DFT-LDA predicts that Rb2Cu2TiS4 (P4_2/mcm, No. 132) has a theoretical widest gap in the density of states around EF of 1.565 eV and a theoretical HOMO-LUMO energy gap ΔEHL of 1.565 eV. When it is measured, the band gap is 2.19 eV (optical absorption).